First-principles data

## zinc blende ZnS [No. 216], uniaxial strain ∥ [001]: -2%
vdW-DF3-opt1 results
calculated smallest direct gap: 1.961 eV
experimental value: unstrained ZnS (β, F-43m): band gap = 3.54 eV (300 K)

## RhLaP [No. 194]
DFT-HSE06 results
remark: doubtful: the average over energy may be far from the value at the Fermi level itself, and can even change the other way
DOS within ~0.2 eV of E$_{F}$: 0.560 states/eV per atom

## Al$_{7}$Ni [No. 12]
AM05 results
DOS within ~0.2 eV of E$_{F}$: 0.379 states/eV per atom

## TiBi$_{2}$PbO$_{6}$ [No. 146]
DFT-HSE06 results
mass density: 8.192 g/cm3
mean nearest-neighbor separation: 2.079 Å
unit cell dimension a: 5.902 Å
lattice parameter c: 15.50 Å
average of the 6 shortest interatomic distances from the Ti site: 2.018 Å

## VW3CN3 [Amm2], on the lattice of NbW3CN3
DFT-r2SCAN results
electron-phonon coupling constant λ: 0.600
electron mean free path at 300 K: 4.356 nm

## Al$_{3}$NiNb$_{2}$ [No. 194]
DFT-PBEsol results
mean atomic volume: 14.6 Å³/atom

## ordered CuIn$_{0.5}$Ga$_{0.5}$Te$_{2}$ [No. 82]
PET-OMAD-S+D3(BJ) (machine-learned potential) results
ΔH$_{f}$: -0.13 eV atom⁻¹

## TaNbMo2 [P4/mmm]
DFT-PBEsol results
orientation-averaged ρλ product: 6.594 10⁻¹⁶ Ω m²
product of resistivity and electron mean free path in the ab plane: 6.552 10⁻¹⁶ Ω m²
c-axis resistivity–mean free path product: 6.678 10⁻¹⁶ Ω m²
Poisson's ratio ν$_{H}$ in the Hill approximation: 0.336
longitudinal wave speed c$_{L}$ in a polycrystal: 5.496 km/s
v$_{t}$ (polycrystal): 2.734 km/s

## trigonal CsKHgF6 [P3m1], on the lattice of CsRbHgF6
mTASK results
remark: doubtful: the average over energy may be far from the value at the Fermi level itself, and can even change the other way
DOS within ~0.2 eV of E$_{F}$: 1.109 states/eV per atom

## rhombohedral FeBiO$_{3}$ [No. 161], under biaxial strain of +2% in the (10$\bar{1}$0) plane, other dimensions fixed
DFT-r2SCAN results
largest on-site spin moment: 3.892 Bohr magnetons
strain energy: 6.578 meV atom⁻¹
average in-plane stress (tensile positive): 3.926 GPa
experimental value: FeBiO3 (R3c): ordered moment = 3.9 μB (for Fe, give or take 0.2, including the spin that spreads onto neighbouring oxygen, at 5 K, by inelastic neutron scattering, on a single crystal)

## AgSbTe$_{2}$ [No. 62]
DFT-r2SCAN results
calculated smallest direct gap: 0.972 eV

## HgBe$_{3}$S$_{2}$Se$_{2}$ [No. 42]
DFT-PBEsol results
⟨ε$_{∞}$⟩: 7.036
orientationally averaged refractive index in the long-wavelength limit: 2.653

## GaPd$_{3}$Ca$_{2}$ [No. 166]
DFT-HSE06 results
bulk modulus B: 87 GPa

## Zn3Sb6Se2S [Cm]
PET-MAD-S 1.6+D3(BJ) (machine-learned potential) results
mean atomic volume: 27.8 Å³/atom

## Li2HfCl6 [P-31m]
PET-OMAD-S+D3(BJ) (machine-learned potential) results
mean atomic volume: 20.7 Å³/atom

## GaYLaSi [No. 38]
DFT-HSE06 results
DOS within ~0.2 eV of E$_{F}$: 0.627 states/eV per atom
mean Fermi velocity ⟨v$_{F}$⟩: 3.404 10⁵ m/s
G$_{Hill}$: 48.85 GPa
modulus of elasticity (Hill average): 119.0 GPa
Poisson's ratio ν$_{H}$ in the Hill approximation: 0.218
longitudinal wave speed c$_{L}$ in a polycrystal: 4.999 km/s